When Li$_4$Ag (No. 87) (on the lattice of Au4Ag) is calculated with r²SCAN, the computed electronic band gap is 0.00 eV.
We ran MS1 on MgNi$_2$Ga (No. 225) and found that its computed electronic band gap is 0.00 eV.
We ran HSE on Li2ZnSnS4 (P-42c) and found that its computed electronic band gap is 3.33 eV. Measurements on Li2ZnSnS4 (Pc) find a band gap of 2.87 eV (powder, diffuse reflectance).
We ran r2SCAN+D3(BJ) on AuSn2Sb3 (Cm) (Cm order) and found that its computed electronic band gap is 0.00 eV.
We ran PBEsol+DMFT on Pb$_2$NbO$_4$ (No. 139) and found that its computed electronic band gap is 0.00 eV.
We ran r²SCAN on Ni$_8$AuInSn$_2$ (No. 156) (at 16 GPa) and found that its computed electronic band gap is 0.00 eV.
We ran LDA on CaPt$_2$As (No. 122) and found that its computed electronic band gap is 0.00 eV.
When CHN5O3 (Cc) (-1.6% uniaxial strain along [001]) is calculated with HSE06+D3, the computed electronic band gap is 4.84 eV.
When Sc$_4$MoIr$_3$ (No. 139) is calculated with rev-vdW-DF2, the computed electronic band gap is 0.00 eV.
We ran r2SCAN-L on AgCu$_2$AsTe$_3$S (No. 8) and found that its computed electronic band gap is 0.00 eV.
We ran HSEsol on B2 rhodium aluminide (+1% biaxial strain in the (110) plane) and found that its computed electronic band gap is 0.00 eV.
We ran LDA on C$_{18}$Br$_2$F$_{10}$N$_2$S$_2$ (No. 14) (at 4 GPa) and found that its computed electronic band gap is 1.94 eV.
We ran optB88-vdW on Sc$_3$Cu (No. 221) and found that its computed electronic band gap is 0.00 eV.
We ran TPSSh on ordered Mg$_{0.4}$Hg$_{0.6}$Se$_{0.2}$S$_{0.2}$Te$_{0.6}$ (No. 20) and found that its computed electronic band gap is 0.90 eV.
We ran r²SCAN on ordered Sn$_2$Ge$_{0.5}$Si$_{0.5}$C (No. 6) (+4.5% uniaxial strain along [100]) and found that its computed electronic band gap is 0.00 eV.
We ran LDA on Au$_8$InSn$_2$ (No. 12) (-2.25% biaxial strain in the (001) plane, other dimensions held) and found that its computed electronic band gap is 0.00 eV.